At the PET-OMat-S+D3(BJ) (machine-learned potential) level, ordered In<sub>0.25</sub>Ga<sub>0.75</sub>As in Cm (-0.8% (100) biaxial strain) shows a volume of 24.0 Å3/atom.
According to rev-vdW-DF2, In7GaZrSe7 in P3m1 has a volume of 28.6 Å3/atom.
According to PET-OMat-S+D3(BJ) (machine-learned potential), MgCdTe2 in I-42d (+3% uniaxial strain along [001]) has a volume of 34.0 Å3/atom.
According to BLYP, MoN<sub>2</sub>Nb in P3m1 (under 10 GPa pressure) has a volume of 12.7 Å3/atom.
At the AM05 level, HgZnSeTe in R3m shows a volume of 28.7 Å3/atom.
At the Tersoff (force field) level, ordered Ge<sub>0.8</sub>Si<sub>0.2</sub> in Imma (-2% (010) biaxial strain) shows a volume of 21.4 Å3/atom.
At the PBE level, AlAuMoRu in F-43m (under 2 GPa pressure) shows a volume of 15.5 Å3/atom.
According to PBE, BiKTe<sub>2</sub> in R-3m has a volume of 38.0 Å3/atom.
According to PW91, lithium iodate in P6<sub>3</sub> (-1% (0001) biaxial strain) has a volume of 13.2 Å3/atom. Experimentally, unstrained LiIO3 (P63) has a volume of 13.44 Å³/atom (diffraction).
At the PBEsol level, zinc blende copper(I) chloride (ε_[001] = +1%, uniaxial) shows a volume of 18.6 Å3/atom. When unstrained CuCl (F-43m) is measured, the volume is 19.90 Å³/atom (diffraction).
According to r²SCAN, gamma-TiAl in P4/mmm has a volume of 16.1 Å3/atom.
According to PBE, AsCu<sub>3</sub>Se<sub>4</sub> in I-42m (ε_[100] = -1.5%, uniaxial) has a volume of 22.2 Å3/atom.
At the PBE level, Al<sub>2</sub>GaP<sub>3</sub> in I-4m2 shows a volume of 21.1 Å3/atom.
According to PBE, InS<sub>3</sub>Sc in Cm has a volume of 22.5 Å3/atom.
At the PET-MAD-S 1.6 (machine-learned potential) level, Be<sub>2</sub>Mn in P6<sub>3</sub>/mmc (+0.8% (0001) biaxial strain) shows a volume of 8.2 Å3/atom.
According to PBE, HfZr3O8 in P-4m2 (-4.5% biaxial strain in the (001) plane) has a volume of 10.7 Å3/atom.